First-principles data

| compound | symmetry | experimental value | method | result |
|---|---|---|---|---|
| LiV2O4 | Imma | - | r²SCAN+U | energy of formation -2.49 eV/atom |
| Hg3 I1 O2 | P1̄ | - | r²SCAN+D4 | volume 22.9 Å³/atom |
| F6 Pd1 Ti1 | Fm3̄m | - | r2SCAN | largest atomic moment 1.46 μB; magnetisation 0.00 T; lead of parallel spins over the best other order -17.9 meV per magnetic atom |
| TlInI2 | Amm2 | - | r²SCAN+rVV10 | density 6.38 g/cm³; energy above competing phases 0 meV/atom; cohesive energy 2.60 eV/atom |
| beryllium phosphide | Ia3̄ | - | diffusion Monte Carlo on cohesion (with LDA's fixed nodes) | cohesive energy by diffusion Monte Carlo 3.63 eV per atom |
| Ba2 Ca1 O8 Pd2 Tl2 | I4/mmm | - | r2SCAN | density 7.51 g/cm³; energy above competing phases 85 meV/atom; cohesive energy 4.36 eV/atom; states at Fermi level 0.19 per eV per atom |
| CaCO3 | P3221 | - | HSE06 | theoretical least direct gap 7.41 eV |
| Gd1 La1 Pt1 | Pnma | - | r2SCAN | density 9.99 g/cm³; energy above competing phases 9 meV/atom; cohesive energy 5.46 eV/atom; states at Fermi level 0.85 per eV per atom |
| I1 La4 O4 Sb1 | Cmmm | - | PBE | net moment 0.00 μB/atom |
| As1 K1 Sb2 Zn3 | P4/nmm | - | r²SCAN+rVV10 | net moment 0.00 μB/atom |
| Ag1 Ni1 O8 Se2 | P1̄ | - | r2SCAN | theoretical least direct gap 0.64 eV |
| rock-salt europium sulfide | Fm3̄m | volume 26.58 Å³/atom (diffraction) | r²SCAN+rVV10 | volume 24.8 Å³/atom |
| LiMnO2 | Cmc21 | LiMnO2 (Pmmn): ordered moment 3.69 μB (for Mn, at 11 K, by neutron diffraction, on a powder) | r²SCAN+U+rVV10 | largest atomic moment 3.27 μB; magnetisation 0.00 T; lead of parallel spins over the best other order -47.8 meV per magnetic atom |
| La1 Mn1 N2 | C2 | - | r2SCAN | theoretical band gap 0.00 eV |
| neighborite (sodium magnesium fluoride) | - | density 3.06 g/cm³ (neighborite, calculated from lattice constants, X-ray cell) | r2SCAN | density 3.12 g/cm³; energy above competing phases -24 meV/atom; cohesive energy 4.60 eV/atom |
| Br1 Cl2 Ti1 | Cmcm | - | r²SCAN+U+rVV10 | volume 26.1 Å³/atom |
| EuNbO4 | C2/c | - | r2SCAN | shear modulus 59 GPa; Young's modulus 155 GPa |
| NpTc2Si2 | I4/mmm | - | r2SCAN | net moment 0.00 μB/atom |
| B1 Br1 O3 Pb2 | P321 | - | HSE06 | volume 21.2 Å³/atom |
| Na1 O5 Ti1 V1 | Pmn2₁ | - | r²SCAN+rVV10 | density 3.49 g/cm³; energy above competing phases 61 meV/atom; cohesive energy 5.93 eV/atom |
| Ca1 Rb1 Se4 U2 | R3̄m | - | PBE | net moment 0.78 μB/atom |
| Al1 Co3 Ti2 | P6₃/mmc | - | r2SCAN | energy of formation -0.31 eV/atom |
| Ge3 Se2 Te1 | R3m | - | r²SCAN+D4 | density 5.45 g/cm³; energy above competing phases 10 meV/atom |
| lithium metaphosphate | Aem2 | LiPO3 (monoclinic, P2/c): density 2.461 g/cm³ | r²SCAN0 | theoretical least direct gap 9.16 eV; density 2.44 g/cm³; energy above competing phases 12 meV/atom |